DFT results

GGA-PBEsol predicts that trigonal AgCuAl (space group P3m1, #156) has a volume per atom of 14.6 Å^3/atom.

GGA-PBE predicts that a two-dimensional (2D) nanosheet of Si2AsP (remark: doubtful) has an electron affinity χ of 3.87 eV.

PET-MAD-S 1.6 (machine-learned potential) gives monoclinic Ir3Te5Se (space group Cm, #8) a volume per atom of 23.6 Å^3/atom.

GGA-PBE predicts that hexagonal ScIn2GaO6 (space group P-6m2, #187) has an E_f of -2.10 eV/atom.

r²SCAN gives hexagonal SrIn2As2 (space group P63/mmc, #194) a unit-cell edge length a of 4.255 Å and a lattice parameter c of 18.22 Å. Experimentally, SrIn2As2 (P63/mmc) has a = 4.222, c = 18.11 Å (hexagonal EuIn2P2 type, single crystal, 200 K, single-crystal X-ray diffraction).

r²SCAN predicts that an In-for-Li substitution (InLi) in tetragonal LiFe2ZnAs2 (space group P4mm, #99) (1 in 4) has a near-Fermi-level density of states (DOS, window half-width ≈ 0.4 eV) of 0.557 states/eV per atom.

r²SCAN gives RuB2 (space group Pmmn) a near-Fermi-level density of states (DOS, window half-width ≈ 0.4 eV) of 0.216 states/eV per atom.

HSE06@PBE gives the (010) surface of HfSnO4 (space group P21/m) (5.2 Å film) an ionisation energy of 7.28 eV.

PET-OMat-S (machine-learned potential) gives a neutral Ta vacancy in rock-salt TaC (space group Fm-3m) (32-atom cell, Ta-rich) a defect formation energy of 3.54 eV.

PBE0@PBE predicts that a sheet of Al5GaSe6 (remark: doubtful) has an electron affinity χ of 3.16 eV.

GGA-PBE gives the (10-10) trigonal Sc2GaN3 surface (space group P-3m1, #164) (10.9 Å film) an avg. NN distance rNN of 2.066 Å, a slab thickness between the outermost nuclei of 9.838 Å and a shortest interatomic distance of 1.909 Å.

PBEsol+D3(BJ) gives a Ga-for-Sn substitution (GaSn) in monoclinic SnSi2O6 (space group C2, #5) (1 in 4) (remark: doubtful: it includes the strain energy of another functional's geometry) a substitution energy of 0.89 eV.

GGA-PBE predicts that a Nb-for-Ti substitution (NbTi) in orthorhombic TiSiO4 (space group Cmmm, #65) (1 in 4) (remark: doubtful: the moment doesn't fit the electron count, so bands are partly filled on this k-mesh) has a theoretical largest gap near EF of 0.921 eV and a theoretical HOMO-LUMO gap of 0.000 eV.

GGA-PBEsol gives a Ga-for-Li substitution (GaLi) (site 2 of 2) in hexagonal Li2Ag3Au3 (space group P-6m2, #187) (25% Ga) a unit-cell edge length a of 5.625 Å, a lattice parameter c of 4.722 Å, an average distance from the impurity site to the 12 nearest atoms of 2.842 Å and a relative change in mean atomic volume of 0.629 %.

WC predicts that the (0001) rhombohedral Sb surface (space group R-3m, #166) (14.7 Å film) (remark: doubtful: the k-mesh, or the interpolation on it, may be too coarse) has a near-Fermi-level density of states (DOS, window half-width ≈ 0.2 eV) of 0.126 states/eV per atom.

PBE+D3(BJ) gives a two-dimensional (2D) nanosheet of alpha-SnO (3 layers) an ionisation energy of 4.27 eV. In the lab, SnO (P4/nmm) shows an ionisation energy of 4.65 eV (film, p-type, measured in air, photoelectron spectroscopy in air).

PET-MAD-S 1.6 (machine-learned potential) predicts that monoclinic Al8C3SiGe2 (space group Cm, #8) has a highest Gamma-point phonon wavenumber of the calculated cell of 771.3 1/cm.

MS2 gives the (001) rock salt AlAs surface (space group Fm-3m, #225) (10.5 Å film) a theoretical Eg of 0.00 eV. In experiments on bulk AlAs (F-43m), the band gap is 2.2 eV (298 K).

HSE predicts that a two-dimensional (2D) nanosheet of monoclinic HfZrSe4 (space group C2/m, #12) (1 layer) has an electron affinity χ of 4.93 eV.

vdW-DF-C09 gives an Ag-for-Sr substitution (AgSr) in cubic SrF2 (1 in 8) a theoretical largest gap near EF of 4.707 eV and a theoretical HOMO-LUMO gap of 0.453 eV.

GGA-PBEsol gives Ga3PAsSb (space group P3m1) a unit-cell edge length a of 4.057 Å and a lattice parameter c of 9.964 Å.

r2SCAN+rVV10 gives trigonal SrPb2MgNb2O9 (space group P-3m1, #164) (remark: doubtful) a hole conductivity effective mass (directional harmonic mean) of 1.623 m_0.

GGA-PBEsol predicts that the (10-11) surface of Rb2CO3 (space group P63/mcm) (6.1 Å film) has an electron affinity χ of 0.82 eV.

PET-OMat-S+D3(BJ) (machine-learned potential) gives InGaSbAs (space group R3m) a volume per atom of 28.7 Å^3/atom.

GGA-PBE gives the (11-20) rhombohedral GaAlP2 surface (space group R3m, #160) (7.8 Å film) a surface energy of 0.81 J/m^2.

r²SCAN gives Ag substituting for Si in stishovite (SiO2) (space group P42/mnm) (1 in 8) a unit-cell edge length a of 4.254 Å, a lattice parameter c of 2.740 Å, an average distance from the impurity site to the 6 nearest atoms of 1.986 Å and a relative change in mean atomic volume of 5.971 %.

rSCAN gives a Pt-for-Ag substitution (PtAg) in tetragonal AgCuIn4 (space group I422, #97) (1 in 4) (remark: doubtful: it includes the strain energy of another functional's geometry) a substitution energy of -1.50 eV.

LDA predicts that orthorhombic Mg5ZnO6 (space group Cmmm, #65) has a theoretical largest gap near EF of 2.617 eV and a theoretical HOMO-LUMO gap of 2.617 eV.

LAK predicts that tetragonal EuVSe4 (space group I41/amd, #141) (remark: doubtful: it includes the strain energy of another functional's geometry) has an E_f of -0.96 eV/atom.

r²SCAN gives a (110) film of KCl (about 11 Å thick, with Rb for the outermost K) an electron affinity χ of 0.74 eV.

LDA predicts that a two-dimensional (2D) nanosheet of rhombohedral TiFeCl6 (space group R3, #146) (1 layer) has an E_vac − EF of 5.77 eV.

LDA predicts that a neutral P-site vacancy (VP) in CuPt-ordered Ga2PAs (28-atom cell, from the pure elements) (remark: doubtful: it includes the strain energy of another functional's geometry) has a defect formation energy of 3.60 eV.